DFT (PBEsol) gives tetragonal Nb$_2$TaSi$_2$ (P4/mbm) (biaxially strained by +0.8% in the (110) plane) an average volume per atom of 15.7 Å³ per atom. PET-OMat-S (machine-learned potential) gives rhombohedral AlB$_3$As$_4$ (R3m) an average volume per atom of 16.1 Å³ per atom. r2SCAN meta-GGA gives CoNi3 (P-6m2) (+0.5% biaxial strain in the (0001) plane) an average volume per atom of 10.7 Å³ per atom. GFN1-xTB (tight binding) predicts that cubic Rh$_7$Ir (Fm$\bar{3}$m) has an average volume per atom of 14.3 Å³ per atom. SCAN gives rhombohedral Mg$_4$Ge$_3$Se$_5$Te$_2$ (R3m) (biaxially strained by -3% in the (0001) plane) an average volume per atom of 21.9 Å³ per atom. PET-OMat-S (machine-learned potential) gives monoclinic Sn$_4$CuAu$_2$ (C2/m) (biaxially strained by +3% in the (010) plane) an average volume per atom of 24.0 Å³ per atom. r2SCAN+D3(BJ) gives W2N3 (P63/mmc) an average volume per atom of 11.1 Å³ per atom. MACE-MPA-0 (machine-learned potential) predicts that rhombohedral CoIrV$_2$ (R$\bar{3}$m) (remark: not the ground state) has an average volume per atom of 13.2 Å³ per atom. DFT (PBEsol) gives hexagonal PtZr$_3$Hf$_3$Sb$_2$ (P$\bar{6}$2m) (biaxially strained by -1% in the (11$\bar{2}$0) plane) an average volume per atom of 20.8 Å³ per atom. DFT (PBEsol) gives trigonal Sn$_6$CuAu$_3$Ni$_2$ (P$\bar{3}$1m) (biaxially strained by +0.5% in the (0001) plane) an average volume per atom of 19.6 Å³ per atom. DFT (PBEsol) gives orthorhombic ordered Ba$_{0.25}$Sr$_{0.5}$Ca$_{0.25}$S (Cmmm) (biaxially strained by -1% in the (001) plane) an average volume per atom of 26.5 Å³ per atom. HSE06 hybrid DFT gives ZrAuGa (P63/mmc) an average volume per atom of 18.2 Å³ per atom. DFT (PBEsol) gives rhombohedral Al$_2$MnBa$_2$O$_6$ (R$\bar{3}$m) an average volume per atom of 14.8 Å³ per atom. PET-OMat-S (machine-learned potential) predicts that TaMnAu6 (C2/m) has an average volume per atom of 17.5 Å³ per atom. DFT-LDA predicts that Cl (Pbca) (at 8 GPa) has an average volume per atom of 17.9 Å³ per atom. Experiment gives Cl (Cmce) at ambient pressure a volume of 28.86 Å³/atom (113 K, diffraction). vdW-DF2 predicts that YCu2AlGa (I4mm) (at 15 GPa) has an average volume per atom of 16.1 Å³ per atom. HSE06 hybrid DFT predicts that monoclinic Hf$_2$Al$_2$O$_7$ (C2/m) has an average volume per atom of 12.4 Å³ per atom. MACE-MPA-0 (machine-learned potential) predicts that trigonal SnAl$_2$SrBa$_2$O$_9$ (P$\bar{3}$m1) has an average volume per atom of 12.8 Å³ per atom. r2SCAN meta-GGA predicts that InGa3BAs5 (R3m) (at 2 GPa) has an average volume per atom of 21.5 Å³ per atom. r2SCAN+rVV10 predicts that orthorhombic AlWSe$_4$ (Cmmm) has an average volume per atom of 22.1 Å³ per atom. MACE-MPA-0 (machine-learned potential) predicts that UCoGa (P-62m) (+1.6% biaxial strain in the (0001) plane) has an average volume per atom of 16.9 Å³ per atom. DFT-LDA gives trigonal Y$_4$SnS$_7$ (P$\bar{3}$m1) (at 1.5 GPa) an average volume per atom of 23.0 Å³ per atom. rev-vdW-DF2 predicts that monoclinic PtSn$_2$HfS$_8$ (P2/m) has an average volume per atom of 22.1 Å³ per atom. PET-OMat-S (machine-learned potential) predicts that Co3GaAl2In (C2/m) (-3% biaxial strain in the (001) plane) has an average volume per atom of 13.7 Å³ per atom.